Simulation summary

According to rev-vdW-DF2, TaSn3S2Se6 (P3m1) has a volume of 24.5 Å³ per atom.
At the r2SCAN+rVV10 level, Zr$_2$CoNiSi$_2$ (R$\bar{3}$m) shows a volume of 16.6 Å³ per atom.
At the DFT-PBEsol level, PbMg$_2$Zn$_2$SeTe$_4$ (Cm) shows a volume of 30.2 Å³ per atom.
At the PBEsol+U level, MnGe3SSe3 (Cm) (remark: not the ground state) shows a volume of 20.8 Å³ per atom.
According to PET-OMat-S (machine-learned potential), Cs$_2$Rb$_2$NiPdSe$_4$ (Pmm2) has a volume of 31.3 Å³ per atom.
According to rVV10, C$_4$H$_{12}$Al$_2$B$_{12}$Cl$_{12}$ (P2$_1$/c) (at 1 GPa) has a volume of 14.0 Å³ per atom. In the lab, C4H12Al2B12Cl12 (P21/c) at ambient pressure shows a volume of 15.47 Å³/atom (100 K, diffraction).
According to DFT-PBEsol, Mn$_6$PtAl (Pm$\bar{3}$) has a volume of 11.4 Å³ per atom.
At the rev-vdW-DF2 level, VPt$_4$S$_6$Se$_4$ (P3m1) shows a volume of 19.1 Å³ per atom.
At the DFT-PBEsol level, 4H-germanium carbide (ε_[0001] = -4.5%, uniaxial) shows a volume of 11.5 Å³ per atom.
At the DFT-r2SCAN level, BaSmGe2 (Cmcm) shows a volume of 29.8 Å³ per atom.
At the GFN1-xTB (tight binding) level, Ti$_3$NbC$_2$N$_2$ (R$\bar{3}$m) (at 12 GPa) shows a volume of 8.7 Å³ per atom.
At the r2SCAN+D3(BJ) level, LaBr3 (R-3) shows a volume of 40.2 Å³ per atom. In experiments on LaBr3 (P63/m), the volume is 30.98 Å³/atom (diffraction).